First-principles data

DFT-r2SCAN run on PaDyO4(112) surface (I4_1/amd, no. 141) finished: surface formation energy = 0.97 J/m2
r2SCAN+rVV10 run on GdSb17As6S36 (P1, no. 1) finished: modulus of rigidity = 15 GPa, Young's modulus (Y) = 38 GPa
DFT-r2SCAN run on BiAl2Ti4 (P4/nmm, no. 129) finished: Wulff-shape surface energy Σγ_hkl A_hkl/ΣA_hkl = 1.02 J/m2, percentage area of the main crystallographic form in the equilibrium habit = 53 %, particle flatness (Wulff model) = 2.27, elongation of the equilibrium crystal shape = 1, 5 nm particle formation energy = -0.173 eV per atom
r2SCAN+U run on MnMoO4 (manganese(II) molybdate) (C2/m, no. 12) finished: maximum atomic magnetic moment μ_max = 4.12 μB, saturation magnetization = 0.00 T, energy of the lowest non-ferromagnetic order relative to the ferromagnetic state = -3 meV per magnetic atom
DFT-r2SCAN run on PuY3Ge3 (C2, no. 5) finished: calculated density = 6.95 g cm⁻³, cohesive energy Ec = 4.80 eV per atom, electronic DOS g(EF) = 0.13 per eV per atom
DFT-r2SCAN run on Ca3N2 (Ia-3) finished: atomic volume = 18.5 Å^3/atom
r2SCAN0 run on Mg8TaO31S7F (Cm, no. 8) finished: calculated density = 3.43 g cm⁻³, energy above the convex hull of competing phases = 62 meV atom⁻¹
r2SCAN+rVV10 run on Zr12CsSi12Te7Se5I (Amm2, no. 38) finished: calculated density = 5.84 g cm⁻³, energy above the convex hull of competing phases = 10 meV atom⁻¹, cohesive energy Ec = 5.36 eV per atom, electronic DOS g(EF) = 0.15 per eV per atom
DFT-r2SCAN run on YIn2P3O12 (Imma, no. 74) finished: magnetic moment = 0.00 μB per atom
DFT-r2SCAN run on HgZr5C4 (R-3m, no. 166), without spin polarization finished: calculated density = 7.71 g cm⁻³, cohesive energy Ec = 6.80 eV per atom, electronic DOS g(EF) = 0.217 per eV per atom
DFT-r2SCAN run on CsSiTe2 (P1, no. 1) finished: enthalpy of formation = -0.63 eV per atom
RPA, on RPBE's structures run on Na2Nb4O5Cl2 (I4/mmm), (001) surface, sites: 1 finished: RPA adsorption energy of CO = -0.17 eV
DFT-r2SCAN run on AlGaOs(110) surface (Fdd2, no. 43) finished: surface formation energy = 2.13 J/m2
DFT-HSE06 run on BeSiO3 (Ibam, no. 72) finished: enthalpy of formation = -2.88 eV per atom
DFT-r2SCAN run on V2CN (P6_3/mmc, no. 194) finished: atomic volume = 8.8 Å^3/atom
r2SCAN+rVV10 run on CsNa2As (Pmmn) finished: atomic volume = 33.1 Å^3/atom
DD-r2SCANH with spin-orbit coupling run on TiGa2Sr2Ba2TeO12 (R-3m, no. 166) finished: calculated E_gap = 3.53 eV
DFT-r2SCAN run on Pd5TaTe2 (I4/mmm, no. 139) finished: modulus of rigidity = 36 GPa, Young's modulus (Y) = 85 GPa
r2SCAN+rVV10 run on Al2GaIr4RbGe (P4/nmm, no. 129) finished: enthalpy of formation = -0.62 eV per atom
DFT-HSE06 run on pyrochlore Y2Ti2O7 (Fd-3m) finished: atomic volume = 11.6 Å^3/atom [experiment: volume 11.70 Å³/atom (293 K, diffraction)]
DFT-r2SCAN run on Zn2BaAs2 (P-3m1, no. 164) finished: calculated density = 5.76 g cm⁻³, energy above the convex hull of competing phases = 39 meV atom⁻¹, cohesive energy Ec = 2.94 eV per atom
a learned potential, on slabs that it relaxed and DFT didn't run on In2MgCs4As4 (Pccm, no. 49) finished: average surface energy of the equilibrium crystal shape from slabs relaxed with a machine-learned potential rather than DFT = 0.17 J/m2, area fraction of the dominant facet family in the Wulff shape (MLIP-relaxed slabs, no DFT relaxation) = 50 %, equilibrium crystal shape (ECS) flatness (slabs relaxed by ML potential, not DFT) = 1.45, elongation of the equilibrium crystal shape from slabs relaxed with a machine-learned potential rather than DFT = 3.22, Wulff shape sphericity (MLIP-relaxed slabs, no DFT relaxation) = 0.69
r2SCAN+rVV10 run on orthorhombic silicon(IV) selenide(110) surface finished: surface formation energy = 0.12 J/m2
DFT-r2SCAN run on VTi3O6 (R-3, no. 148), species: O2 finished: energy liberated on incorporation of O2 = 8.38 eV per molecule, first-step O2 uptake by mass = 2.8 %
DFT-r2SCAN run on Ti2ZrN3 (P3_112, no. 151) finished: atomic volume = 10.4 Å^3/atom
DFT-r2SCAN run on ReLiO3 (P2/c, no. 13) finished: enthalpy of formation = -1.89 eV per atom
vdW-DF-cx run on ZrTe2 (zirconium(IV) telluride) (P-3m1, no. 164) finished: calculated density = 6.65 g cm⁻³, energy above the convex hull of competing phases = -44 meV atom⁻¹, electronic DOS g(EF) = 0.35 per eV per atom [experiment: density 6.38 g/cm³]
DFT-r2SCAN run on Pd3Au7 (P3) finished: modulus of rigidity = 37 GPa, Young's modulus (Y) = 103 GPa
DFT-r2SCAN run on TcSi15N31F (R3, no. 146) (remark: the magnetic order is undecided) finished: maximum atomic magnetic moment μ_max = 1.69 μB, saturation magnetization = 0.10 T, energy of the lowest non-ferromagnetic order relative to the ferromagnetic state = 0.0 meV per magnetic atom
DFT-HSE06 run on Ba5Ta4O15 (R-3m) finished: calculated direct gap Eg^dir = 4.43 eV, calculated density = 7.68 g cm⁻³, energy above the convex hull of competing phases = 43 meV atom⁻¹
DFT-r2SCAN run on NbRuAu (Pmma), (001) surface (remark: on (001), next to Au) finished: r2SCAN H2O(g) dissociative chemisorption barrier = 1.73 eV, DFT-r2SCAN reaction barrier for H2O dissociation from the adsorbed molecular precursor = 1.99 eV, energy of the H2O dissociation transition state with the r2SCAN functional = 1.73 eV, r2SCAN dissociative adsorption energy of H2O (adjacent fragments) = 1.15 eV
DFT-r2SCAN run on Ru4Ag4O13 (P2/c, no. 13) finished: enthalpy of formation = -0.73 eV per atom